Simulation summary

C15 EuPt2; WC; density of states within about 0.4 eV of the Fermi level: 2.273 states/eV per atom; spin polarisation near the Fermi level: 74.87 %; largest spin moment on one atom: 6.638 μB; vs experimental value: ordered moment = 7 μB (single crystal, for Eu, magnetization)
orthorhombic SnTi2 [Cmcm], (001) facet, 11.1 Å slab; BEEF-vdW; work function: 4.30 eV
monoclinic C3Sc2W2 [C2/m], (110) facet, 9.1 Å slab; PET-OMAD-S (machine-learned potential); surface energy: 2.53 J/m2
trigonal silicon carbide (SiC) [P3m1], Na_{Si} (site 3 of 5), 1 of 35 replaced; r2SCAN+D3(BJ); net spin moment of the cell: 3 μB; largest spin moment on one atom: 0.393 μB
monoclinic Co3Pt4W2 [C2/m]; PBEsol; lattice constant a: 8.596 Å; lattice constant b: 3.771 Å; lattice constant c: 7.962 Å; density: 18.10 g/cm³; mean distance to the nearest neighbour: 2.568 Å; β of the conventional cell: 109.6 °
tetragonal Au4Pt [I4/m], (101) facet, 6.9 Å slab; r2SCAN; density of states within about 0.2 eV of the Fermi level: 0.321 states/eV per atom
hexagonal Al3FeSn2Y3 [P-62m]; HSE06; density of states within about 0.4 eV of the Fermi level: 0.241 states/eV per atom
triclinic La2Se12Ti13 [P1], intermediate pair; r2SCAN; density of states within about 0.4 eV of the Fermi level: 0.719 states/eV per atom; interaction energy of the pair (negative for attraction): -1.398 eV
RbO3 [P21/c], (001) surface, 3.7 Å film; HSE06; calculated smallest direct gap: 0.518 eV
orthorhombic As2BIn2P [Imm2]; PBEsol; lowest optical phonon at the zone centre (negative if imaginary): 32.75 cm⁻¹
tetragonal Ag2In2Sn [P4/mbm], (100) facet, 12.3 Å slab; PBEsol (remark: doubtful); density of states within about 0.2 eV of the Fermi level: 0.413 states/eV per atom
orthorhombic yttrium orthoaluminate (YAlO3) [Pmc2_1], (110) facet, 11.8 Å slab; N12; ionization energy: 5.85 eV